Simulation summary

compound, symmetry, system, theory, remark, V/N [Å3/atom], lab value
fluorite-type lanthanum dihydride, -, starting from the I4/mmm structure, PET-OMat-S (machine-learned potential), -, 15.1, volume 15.00 Å³/atom (diffraction)
InMnO3, #194, "(0001) biaxial strain, ε = -0.8%", PBE+U, not the ground state, 12.1, -
fcc copper, -, -, rev-vdW-DF2, -, 11.7, volume 11.81 Å³/atom (diffraction)
Mn2CoNi, #47, "(010) biaxial strain, ε = +1.2%", DFT (PBE), -, 11.4, -